Formula & Theory & C$_{13}$ [GPa] & C$_{33}$ [GPa] & C$_{44}$ [GPa] & Poisson's ratio ν$_H$ in the Hill approximation & Vickers hardness (empirical model) [GPa] & v$_L$ (polycrystal) [km/s] & experimental value \\
\hline
2H-gallium monophosphide & LDA & 43.26 & 196.5 & 42.29 & 0.262 & 7.886 & 6.230 & GaP (F-43m): Poisson's ratio = 0.244 (isotropic average of measured elastic constants), nanoindentation hardness = 11 GPa (Berkovich tip), longitudinal speed of sound = 6.32 km/s (298 K) \\